crystal  symmetry  method  remark  formation energy [eV per atom]  expt.
Y3PdAg2  P4/mmm  TM  -  -0.44  -
Zr3HfCN3  I4mm  vdW-DF  doubtful: it includes the strain energy of another functional's geometry  -1.75  -
In6P3NSb2  P3m1  r2SCAN meta-GGA  -  -0.10  -
YNiSi2  Amm2  LAK  doubtful: it includes the strain energy of another functional's geometry  -0.35  -
Ru2CO  I41/amd  HSE06 hybrid DFT  -  0.34  -
CsRbPb2Cl6  Pmn21  DFT-LDA  -  -1.68  -
Al5Sb3As2  Cm  revTPSS  doubtful: it includes the strain energy of another functional's geometry  -0.21  -
Au6LiAgZn4  I4/mmm  LAK  doubtful: it includes the strain energy of another functional's geometry  -0.19  -
CaLiBi  I4/mmm  PET-OMAD-S (machine-learned potential)  -  -0.71  -
V2CuC  R-3m  r2SCAN+SOC  -  -0.30  -
RhIn2  Cmc21  HSE06 hybrid DFT  -  -0.46  -
HfSnS2Se2  Cm  r2SCAN+rVV10  doubtful: it includes the strain energy of another functional's geometry  -1.06  -
AlGa2  Fd-3m  r2SCAN meta-GGA  -  0.29  -
rock-salt ScP  Fm-3m  r2SCAN meta-GGA  -  -1.71  formation enthalpy = -343 kJ/mol, or -1.78 eV/atom (298 K, Knudsen effusion at 1767-2209 K)
Sr2PdGe  Amm2  PET-MAD-S 1.6 (machine-learned potential)  -  -0.70  -
ZrSi3C4  P-4m2  HSE06 hybrid DFT  -  -0.10  -
Y4S4TeSe  C2/m  r2SCAN+rVV10  doubtful: it includes the strain energy of another functional's geometry  -2.29  -
Co2B  C2/m  SevenNet-0 (machine-learned potential)  -  -0.29  -
SrMgAsI  R-3m  rVV10  -  -1.36  -
RuCuP  F-43m  r2SCAN meta-GGA  -  -0.30  -
Mg2Zn2SnWO8  C2/m  HSE06 hybrid DFT  -  -1.94  -
CoAs2O6  P-31m  DFT (PBEsol)  not the ground state  -1.15  -
CuGePO  R3m  DFT-LDA  -  -0.52  -
Cu3Ni  Pmm2  HSE06 hybrid DFT  doubtful: it includes the strain energy of another functional's geometry  0.09  -